DFT results

- ordered In₀.₅Al₀.₅P in P4̄m2, +1.6% biaxial strain in the (100) plane: PBE+D3(BJ) computed direct band gap 1.588 eV; vs measured: In0.5Al0.5P (zincblende random alloy, F-43m): smallest direct gap 2.6 eV (film, low-temperature optical absorption)
- B1 BaO, at 3 GPa: GW (G₀W₀@PBEsol) computed direct band gap 3.072 eV; vs measured: BaO (NaCl type, Fm-3m) at ambient pressure: smallest direct gap 3.98 eV (single crystal, 2 K, direct gap at X point)
- rutile SnO₂ in P4₂/mnm, -1.5% biaxial strain in the (001) plane: r2SCAN+D3(BJ) computed direct band gap 1.970 eV; vs measured: unstrained SnO2 (tetragonal, P42/mnm): band gap 3.6 eV
- rock-salt SrS in Fm3̄m, at 2 GPa: DFT-PBE computed direct band gap 2.824 eV; vs measured: SrS (NaCl type, Fm-3m) at ambient pressure: smallest direct gap 4.83 eV (single crystal, 2 K, direct gap at X point)
- Li₂O in Fm3̄m, +1.5% shear strain between [001] and [110]: GW (G₀W₀@PBE) computed direct band gap 7.845 eV
- BaMg₂Sb₂ in P3̄m1, -0.8% biaxial strain in the (0001) plane: HSE06@PBE computed direct band gap 2.209 eV
- ScAl₂N₃ in I4̄m2: DFT-PBEsol computed direct band gap 2.378 eV
- ordered Ga₀.₅In₀.₅N in R3̄m: DFT-HSE06 computed direct band gap 1.901 eV; vs measured: Ga0.5In0.5N (alloy, wurtzite, P63mc): band gap 1.75 eV (film, 295 K, optical absorption)
- YSc2GaN4 in Cmmm: DFT-r2SCAN computed direct band gap 0.903 eV
- chalcopyrite NaPN₂ in I4̄2d, +4.5% biaxial strain in the (001) plane: HSE06@PBE computed direct band gap 6.026 eV
- halite (NaCl): DFT-PBEsol computed direct band gap 4.993 eV; vs measured: band gap 8.5 eV (rock-salt, approximate)
- zinc-blende AlAs in F-43m, on the lattice of GaAs: HSE06@PBE computed direct band gap 2.854 eV; vs measured: unstrained AlAs (zincblende, F-43m): smallest direct gap 3.1 eV (low temperature)
- MgO in Fm3̄m: DFT-PBEsol computed direct band gap 4.634 eV; vs measured: band gap 7.8 eV (magnesia)
- B2NP in P-4m2, +4.5% uniaxial strain along [001]: GW (G₀W₀@LDA) computed direct band gap 1.784 eV
- cubic K₃Bi, at 1.5 GPa: HSE06@PBE computed direct band gap 1.081 eV
- wurtzite CdS: GW (G₀W₀@PBE) computed direct band gap 2.055 eV; vs measured: band gap 2.58 eV (at 1.3 K)